Calculations on a (0001) slab of MoVSc2C4 (space group R-3m) with DFT (r2SCAN) yield a surface energy of 2.60 J/m2.

With DD-r2SCANH, we obtain for antifluorite sodium oxide a theoretical band gap of 5.35 eV.

Calculations on PdPtSe2 (space group Pmmm) with vdW-DF-cx yield a theoretical band gap of 0.00 eV.

With DFT (r2SCAN), we obtain for VTiO3 (space group R-3) (temperature: 300) a share of the heat-carrying phonons' scattering that is by four-phonon collisions at 300 K by the Boltzmann equation in r2SCAN of 3.0 % and a free path beyond which half of the heat is carried at 300 K by the Boltzmann equation in r2SCAN of 56.9 nm.

With hybrid DFT (HSE06), we obtain for NbP2S8 (space group P-4n2) a volume of 26.2 Å³/atom. As measured, it has a volume of 23.78 Å³/atom (diffraction).

Calculations on palladium silicide (space group I4/mmm) with DFT (r2SCAN) yield a spin polarisation of the current, negative for the minority spin of 0.00 %, a lowest plasma frequency of any direction of 6.22 eV, a highest plasma frequency of any direction of 8.59 eV, a resistivity times mean free path of 9.9 10⁻¹⁶ Ω m², a resistivity times mean free path, along the best axis of 6.7 10⁻¹⁶ Ω m² and a resistivity times mean free path, along the worst axis of 13.0 10⁻¹⁶ Ω m².

Calculations on ZnCdHg2S4 (space group I-42m) with r2SCAN+rVV10 yield a shear modulus of 18 GPa and a Young's modulus of 48 GPa.

With DFT (r2SCAN), we obtain for Hf11C8Cl6 (space group P3m1) a density of 9.43 g/cm³, an energy above competing phases of 20 meV/atom, a cohesive energy of 6.98 eV/atom and a states at Fermi level of 0.33 per eV per atom.

Calculations on SrLaAlGeO6 (space group F-43m) (temperature: 300) with Boltzmann equation in PET-MAD, on a structure that the potential relaxed and DFT didn't yield a mean lattice thermal conductivity at 300 K by the Boltzmann equation in a learned potential of 7.44 W/(m K), a lattice thermal conductivity in its best direction at 300 K by the Boltzmann equation in a learned potential of 7.44 W/(m K), a lattice thermal conductivity in its worst direction at 300 K by the Boltzmann equation in a learned potential of 7.44 W/(m K), a ratio of the best direction's lattice thermal conductivity to the worst's at 300 K by the Boltzmann equation in a learned potential of 1.00, a mean lattice thermal conductivity with one isotope of each element at 300 K by the Boltzmann equation in a learned potential of 7.46 W/(m K) and a mean width of the phonons, as a share of their frequency, at 300 K by the Boltzmann equation in a learned potential of 2.50 %.

With hybrid DFT (HSE06), we obtain for IrPS (space group Pmn2_1) (temperature: 300) a lattice thermal conductivity along c at 300 K by the Boltzmann equation in HSE06 of 69.54 W/(m K).

With DFT (r2SCAN), we obtain for Tc3Ge (space group P6_3/mmc) a formation energy of 0.06 eV/atom.

Calculations on a (133) slab of Hf6Sc8ZnN15 (space group C2/m) with DFT (r2SCAN) yield a surface energy of 1.48 J/m2.